First-principles data

PBEsol gives orthorhombic PbHgCu2S2Te2 (Fmm2) a density of states within about 0.2 eV of the Fermi level of 0.388 states/eV per atom.

PBEsol gives CsGaTe2 (Ama2) an energy of formation of -0.66 eV per atom.

vdW-DF3-opt1 predicts that tetragonal Pd4Sr2As3 (I-4m2) (+1% biaxial strain in the (001) plane) has a density of states within about 0.2 eV of the Fermi level of 0.423 states/eV per atom, an energy relative to the unstrained cell of 1.295 meV/atom and a mean in-plane stress, positive in tension of 1.226 GPa.

BEEF-vdW predicts that orthorhombic Mg3Cd2S3Se2 (Imm2) (-1.6% biaxial strain in the (010) plane) has a mean electron mass of 0.21 electron masses.

PBEsol predicts that tetragonal ZrVCN (P4mm) (on the lattice of TiZrCN) has a density of states within about 0.2 eV of the Fermi level of 0.542 states/eV per atom.

PBEsol+D3 predicts that trigonal AlAsSiS (P3m1) has a calculated smallest direct gap of 1.786 eV.

r2SCAN predicts that AgSiBi2Te4 (P2/m) (at 2 GPa) has a volume of 28.1 Å³ per atom.

PBEsol gives tetragonal BiSnIn (I4mm) a bulk modulus of 49 GPa.

LDA gives orthorhombic PtNO2F6 (Cmmm) (at 6 GPa) a net moment of 0.00 μB per atom.

SOGGA11-X gives half-Heusler PbPdZr a calculated smallest direct gap of 2.676 eV.

r2SCAN gives tetragonal TiLi2Ag2S4 (I-42m) a median energy of the optical transitions of 4.549 eV.

HSE06+D3(BJ) gives triclinic C2H6N10S2 (P-1) (at 4.5 GPa) (remark: doubtful: the cell isn't fully relaxed; without LO-TO splitting) a top optical phonon of 3225 cm⁻¹.

CHGNet 0.3.0 (machine-learned potential) predicts that anticotunnite Li2O (at 12 GPa) has a volume of 7.0 Å³ per atom. As measured, Li2O (Fm-3m) at ambient pressure has a volume of 8.19 Å³/atom (diffraction).

GAM predicts that triclinic C10H8Br2I2Sb2Pt (P-1) (remark: doubtful: it includes the strain energy of another functional's geometry) has an energy of formation of 0.05 eV per atom.

HSE06 gives Au3InBi (P3m1) (+3% biaxial strain in the (0001) plane) a calculated band gap of 0.00 eV.

PET-OMat-S (machine-learned potential) gives tetragonal W2Ta5 (I4/mmm) a shear modulus (Hill average) of 56.27 GPa, a Young's modulus (Hill average) of 154.9 GPa, an elastic constant C11 of 290.8 GPa, an elastic constant C12 of 183.9 GPa, an elastic constant C13 of 167.8 GPa and an elastic constant C33 of 270.7 GPa.

SCAN+rVV10 predicts that trigonal AgPt2Mg6 (P-3m1) has a density of states within about 0.2 eV of the Fermi level of 0.336 states/eV per atom.

PET-MAD-S 1.6 (machine-learned potential) predicts that monoclinic Sb3N5 (C2/c) has a lowest optical phonon at the zone centre (negative if imaginary) of -195.1 cm⁻¹.

PET-OMAD-S (machine-learned potential) gives orthorhombic NbCs3O4 (Imm2) a volume of 25.5 Å³ per atom.

r2SCAN gives hexagonal GaMo4GeC2 (P-6m2) a density of states within about 0.2 eV of the Fermi level of 0.503 states/eV per atom.

r2SCAN predicts that CsRbIrCl4Br2 (I-4m2) (+2.4% biaxial strain in the (001) plane) has a lattice constant a of 7.622 Å, a lattice constant c of 9.525 Å, a density of 4.275 g/cm³, a mean distance to the nearest neighbour of 2.655 Å, a shortest distance from Br to its first shell of neighbours of 2.465 Å and a longest distance from Br to its first shell of neighbours of 2.465 Å.

PBEsol+DMFT gives trigonal Al2MnMo3C2 (P3m1) a largest lasting moment of a d shell in the paramagnet of 1.766 μB and a largest instantaneous moment of a d shell of 2.509 μB.

HSE06+D3 predicts that rhombohedral Sb2Se2Te (R-3m) (+2% uniaxial strain along [0001]) has a calculated band gap of 0.94 eV.

PBEsol gives rhombohedral TcCaF6 (R-3) (-3% biaxial strain in the (0001) plane, other dimensions held) an energy relative to the unstrained cell of 4.741 meV/atom and a mean in-plane stress, positive in tension of -0.341 GPa.

LDA+SOC predicts that tetragonal HgO has a calculated band gap of 0.00 eV. When HgO (Pnma) is measured, the band gap is 2.19 eV (powder, photoconductivity).

r2SCAN+D3(BJ) predicts that cinnabar (HgS) (+4.5% shear strain between [1-100] and [11-20]) has a calculated smallest direct gap of 1.692 eV. When unstrained HgS (hexagonal, P3121) is measured, the band gap is 2.0 eV (300 K).

rev-vdW-DF2 predicts that CaSnCl4 (C2/m) has a volume of 28.6 Å³ per atom.

r2SCAN+D3(BJ)-ATM gives C16H11BrO (P21/c) a calculated band gap of 2.04 eV.

HISS gives CrTa4NbB6 (P2/m) a density of states within about 0.4 eV of the Fermi level of 0.192 states/eV per atom.

PET-OMat-S (machine-learned potential) predicts that rhombohedral MgCdSSe (R3m) has a volume of 26.4 Å³ per atom.

MACE-MPA-0 (machine-learned potential) gives hexagonal Co3VTa2 (P6_3/mmc) a shear modulus (Hill average) of 80.74 GPa, a Young's modulus (Hill average) of 215.1 GPa, an elastic constant C11 of 350.2 GPa, an elastic constant C12 of 152.9 GPa, an elastic constant C13 of 143.7 GPa and an elastic constant C33 of 343.7 GPa.

LDA predicts that cubic Sn3As4 (P-43m) (at 3 GPa) has a volume of 24.7 Å³ per atom.